Calculated properties

Compound	Space group	Method	Result	lab value
Y2AsPo5	Amm2	r²SCAN+rVV10	mean atomic volume 31.3 Å³/atom	-
monoclinic Ba2CaUO6	P21/c, no. 14	DFT-r2SCAN	mass density 6.58 g/cc; decomposition energy ΔE_d (compound minus competing phases) -52 meV/atom; cohesive energy of the solid 6.26 eV atom⁻¹	-
Sc2PbC MAX phase	-	DFT-r2SCAN	mass density 6.81 g/cc; decomposition energy ΔE_d (compound minus competing phases) -72 meV/atom; electronic density of states at the Fermi level N(E_F) 0.51 per eV per atom	-
rhombohedral Rb3WO3F3	R3, no. 146	DFT-r2SCAN	mean atomic volume 19.0 Å³/atom	-
trigonal Ca5Ge5H2Br14	P3m1, no. 156	vdW-DF-cx	mean atomic volume 29.5 Å³/atom	-
monoclinic Zn2Pt3O8	C2/m, no. 12	DFT-r2SCAN	mass density 8.99 g/cc; decomposition energy ΔE_d (compound minus competing phases) 127 meV/atom; cohesive energy of the solid 4.11 eV atom⁻¹	-
monoclinic KTiF5	C2/c, no. 15	DFT-r2SCAN	mean atomic volume 17.7 Å³/atom	-
3R-Lu2CCl2	-	r²SCAN+D4	mass density 7.07 g/cc; decomposition energy ΔE_d (compound minus competing phases) -51 meV/atom	-
orthorhombic CsMoO2(AsO4)	Fddd, no. 70	DFT-r2SCAN	E_f -1.89 eV atom⁻¹	-
Lu2PI	R-3m	DFT-r2SCAN	net magnetization 0.00 Bohr magnetons per atom	-
half-Heusler MgAuSn	F-43m	DFT-r2SCAN	energy width ΔE of the transparent range above the lowest plasmon resonance 0.00 eV; bandwidth of hyperbolic dispersion 0.00 eV; C* value in CIELAB colour space 42; color coordinate L* 59; a* value 39; yellowness (b*) -15	-
monoclinic Li3LuF6	C2/m, no. 12	r²SCAN+rVV10	ε(0) 7.7	-
rhombohedral Tl2HfF6	R3m, no. 160	DFT-HSE06	calculated band-gap energy 5.63 eV	-
tetragonal Ca2In5Si	P4/mmm, no. 123	r²SCAN, for the best-conducting or the mean polarisation	energy of the lowest-lying plasmon mode for the most conducting or the mean polarization 12.06 eV	-
cubic Zn4SI6	F-43m, no. 216	DFT-HSE06	calculated smallest valence-to-conduction band separation at the same k-point 3.03 eV; calculated band-gap energy (incl. SOC) 2.69 eV	-
monoclinic Ba2Ti2SiO8	Cm, no. 8	DFT-r2SCAN	mean atomic volume 15.6 Å³/atom	-
tetragonal Mo2IrB2	P4/mbm, no. 127	DFT-PBEsol	E_f -0.44 eV atom⁻¹	-
tetragonal LiLuO2	I41/amd, no. 141	DFT-r2SCAN	E_f -3.17 eV atom⁻¹	-
monoclinic AlSeCl	P21/m, no. 11	r²SCAN+rVV10	mass density 2.98 g/cc; decomposition energy ΔE_d (compound minus competing phases) 19 meV/atom; cohesive energy of the solid 3.94 eV atom⁻¹	density 2.43 g/cm³ (monoclinic)
monoclinic AgAsS2	C2/c, no. 15	r²SCAN+rVV10	mean atomic volume 20.1 Å³/atom	AgAsS2 (R-3): volume 21.44 Å³/atom (diffraction)
K3BeZn2Sb3	P-62m	DFT-r2SCAN	E_f -0.46 eV atom⁻¹	-
trigonal Ca3Cd2N	P-3m1, no. 164	DFT-r2SCAN	mass density 3.95 g/cc; cohesive energy of the solid 2.69 eV atom⁻¹; electronic density of states at the Fermi level N(E_F) 0.642 per eV per atom	-
LiCd2Br2Cl3	P3m1	DFT-r2SCAN	ε_∞ 3.26	-
monoclinic MgGa2Ge2O8	P21/c, no. 14	DFT-r2SCAN	mean atomic volume 11.0 Å³/atom	-